First-principles data

DFT (PBEsol) predicts that RbBrCl₂ in R3̄m has a K0 of 13 GPa.
r2SCAN+D3(BJ)-ATM predicts that Au₃SF₂ in Immm (uniaxial strain ∥ [100]: +2.4%, transverse dimensions constant) has a mean density of states in a window of roughly ±0.2 eV centred on EF of 0.223 states/eV per atom, a total energy per atom referenced to zero strain of 3.419 meV atom⁻¹ and a stress along the uniaxial loading direction (positive for tension) of 2.725 GPa.
PET-OMAD-S (machine-learned potential) predicts that ordered Cd₀.₂₅Hg₀.₇₅S₀.₇₅Se₀.₂₅ in R3m has a K0 of 56 GPa.
DFT-LDA predicts that LaAu₃Cu₂ intermetallic in P6/mmm (remark: doubtful: it includes the strain energy of another functional's geometry) has an enthalpy of formation of -0.35 eV/atom.
PET-MAD-S 1.6 (machine-learned potential) gives Rb3AgF4 in Immm a K0 of 31 GPa.
r2SCAN meta-GGA gives tetragonal iron hemiboride in I4/mcm (at 4 GPa) a cell length a of 5.062 Å, a lattice parameter c of 4.214 Å, a crystal density of 7.537 g/cm³, an average nearest-neighbor distance ⟨dNN⟩ of 2.142 Å, a shortest Fe nearest-neighbour distance of 2.160 Å and a distance from Fe to its farthest first-shell neighbor of 2.702 Å. In experiments on Fe2B (I4/mcm) at ambient pressure, the density is 7.43 g/cm³. In experiments on Fe2B (tetragonal, I4/mcm) at ambient pressure, a = 5.078, c = 4.249 Å.
DFT (PBEsol) gives ordered Hg₀.₇₅Mg₀.₂₅S₀.₅Se₀.₅ in Cmm2 a K0 of 54 GPa.
DFT (PBEsol) predicts that titanium iron boride (TiFeB₂) in Amm2 has a K0 of 240 GPa.
WC predicts that NaCl-type caesium fluoride has a cell volume per atom of 26.8 Å³ per atom. Experiment gives it a volume of 27.11 Å³/atom (diffraction).
r2SCAN+D3(BJ) gives Sb₂S₂Se in R3̄m (at 2 GPa) a cell volume per atom of 24.0 Å³ per atom.
AM05 predicts that LaNiBi intermetallic in F4̄3m has a calculated Eg^dir of 0.809 eV.
DFT (PBEsol) predicts that tantalum niobium titanium carbide (Ta₄NbTiC₃) in P3m1 has an enthalpy of formation of -0.65 eV/atom.